compound  symmetry  system  method  remark  result  measured
InGa2AlO6  R-3  at 10 GPa  HSEsol  -  theoretical Eg 4.7 eV  -
Te₂AsPSe  C2/m  -  HSE06+D3(BJ)  -  theoretical Eg 0.7 eV  -
GaCu₈  I4/mmm  -  DFT-HSE06  -  theoretical Eg 0.0 eV  -
RuYPO  P4/nmm  -  rSCAN  -  mean atomic volume 16 A^3/atom  -
GeAs  C2/m  -  rVV10  -  theoretical Eg 0.0 eV  GeAs (monoclinic layered, C2/m): band gap = 0.8 eV (single crystal, 77 K, scanning tunnelling spectroscopy)
Ru₃Sc₂Hf  P4/mmm  -  DFT-PBEsol  doubtful  300 K lattice-scattering resistivity in the basal plane 5.936 μΩ·cm; dimensionless electron–phonon coupling λel-ph 0.244  -
Ga₄Sc₃Si₂  P-62m  -  r2SCAN+SOC  -  formation energy from the elements -0.6 eV atom⁻¹  -
SnPt₂ZrCa  I-4m2  -  PET-OMat-S (machine-learned potential)  -  mean atomic volume 23 A^3/atom  -
Ga₃Ir₂  P-3m1  -  DFT-HSE06  without LO-TO splitting  highest-frequency Γ mode without LO–TO splitting 245 1/cm  -
TaLi₃Se₃S  Cm  -  PET-OMAD-S (machine-learned potential)  -  formation energy from the elements -1.0 eV atom⁻¹  -
ordered Rb₀.₅Cs₀.₅O₃  Cmmm  -  MACE-MPA-0 (machine-learned potential)  doubtful: it relaxed to a cell whose proportions differ from the given one's by over 8%  lowest zone-center optical phonon frequency (negative if imaginary) -62.04 1/cm  -
NiPt2Cu  Pmmm  -  DFT (LDA)  -  mean atomic volume 13 A^3/atom  -